GaHg2CuS4 in I-42m, #121 by r2SCAN → lowest optical phonon at the zone centre (negative if imaginary) 38.89 cm⁻¹
MoHfSi2C4 in P3m1, #156 by HSE03 (remark: without LO-TO splitting) → highest zone-center phonon frequency 905 cm⁻¹
ZnNiNa2O4 in P2/m, #10 by PBEsol+DMFT → largest lasting moment of a d shell in the paramagnet 0.301 μB, largest instantaneous moment of a d shell 1.220 μB, mass enhancement of the quasiparticles 1.245
alpha-cadmium diphosphide, -1% uniaxial deformation along [010] by r2SCAN → static dielectric constant 10.6
Mg3CaTe4 in P-43m, #215 by PET-OMat-S (machine-learned potential) → transverse speed of sound in a polycrystal 1.486 km/s, elastic Debye temperature 150.0 K
AlGa6N7 in I-4m2, #119 by GFN1-xTB (tight binding) → volume 12.8 Å³ per atom
SiGe in P21, #4, -3% strain along the [100] axis, no transverse cell relaxation by HSE06 → computed smallest direct gap 1.383 eV
FeMn2Mo3W3Nb3 in Imm2, #44 by PBEsol → density of states within about 0.4 eV of the Fermi level 0.701 states/eV per atom, spin polarisation near the Fermi level 14.98 %, highest zone-centre vibration of the computed cell 267.8 cm⁻¹, largest spin moment on one atom 0.983 μB, energy of mixing from NbWMoMn and NbWMoFe in the F-43m structure 2.125 meV/atom
AlSeCl7 in P1, #1, under 2 GPa by MACE-MPA-0+D3(BJ) (machine-learned potential) → lowest optical phonon at the zone centre (negative if imaginary) 47.28 cm⁻¹
Zr2TiS3Se3 in P3m1, #156 by vdW-DF3-opt2 → computed smallest direct gap 0.266 eV
ZrHfS2Se2 in Cm, #8 by r²SCAN+D3(BJ) → computed band gap 0.94 eV
Cu2AgI4 in P-42m, #111, +1.2% biaxial strain parallel to (001) by PET-MAD-S 1.6 (machine-learned potential) → energy relative to the unstrained cell 0.786 meV/atom, mean in-plane stress, positive in tension 0.324 GPa
Li2NaPBr6 in R-3, #148 by LDA → computed smallest direct gap 2.834 eV
Ti2Ru3Sn in P-3m1 by PBEsol → bulk modulus 230 GPa
Ga3Rh2RuSc3 in P-62m, #189 by PBEsol (remark: without LO-TO splitting) → highest zone-center phonon frequency 260 cm⁻¹
Zn2Hg2CdSe5 in Imm2, #44 by mBEEF (remark: doubtful: it includes the strain energy of another functional's geometry) → formation energy -0.50 eV per atom
In3Al2P4As in Imm2 by PBEsol → mean electron effective mass 0.11 electron masses
ZnBeS2 in P3m1, #156 by PBEsol on HSE06 bands + spin-orbit coupling → hole mobility at 300 K (in the basal plane) 56.05 cm²/(V s), hole mobility at 300 K (along c) 35.17 cm²/(V s), hole mobility at 300 K (along the stress) 56.05 cm²/(V s), hole mobility at 300 K (across the stress, on average) 45.61 cm²/(V s)
SrZrO3 in P21/m by r2SCAN → mean distance from Zr to its 5 nearest neighbours 2.059 Å
MgCdZn4Te6 in P3m1 by r2SCAN → lowest optical phonon at the zone centre (negative if imaginary) 21.71 cm⁻¹, mean lattice thermal conductivity at 300 K 6.403 W/(m K), lattice thermal conductivity across the c axis at 300 K 7.323 W/(m K), mean lattice thermal conductivity at 300 K with a single isotope of each element 6.596 W/(m K)
magnesium cyanamide (MgCN2) in C2/m, #12 by r2SCAN → lattice constant a 5.638 Å, lattice constant b 3.254 Å, lattice constant c 5.075 Å, density 2.472 g/cm³, mean distance to the nearest neighbour 1.467 Å, mean distance from C to its 2 nearest neighbours 1.226 Å
CsCl-type cobalt monosilicide by AM05 → formation energy -0.57 eV per atom [experiment: CoSi (FeSi type, P213): formation enthalpy -24 kcal/mol, or -0.52 eV/atom]
Mg4Pt3AuGa2 in C2, +2% biaxial strain in the (001) plane by PBEsol → lowest optical phonon at the zone centre (negative if imaginary) 49.30 cm⁻¹
cubic titanium disulfide by HSE06 → volume 19.6 Å³ per atom [experiment: TiS2 (C2/m): volume 39.12 Å³/atom (diffraction)]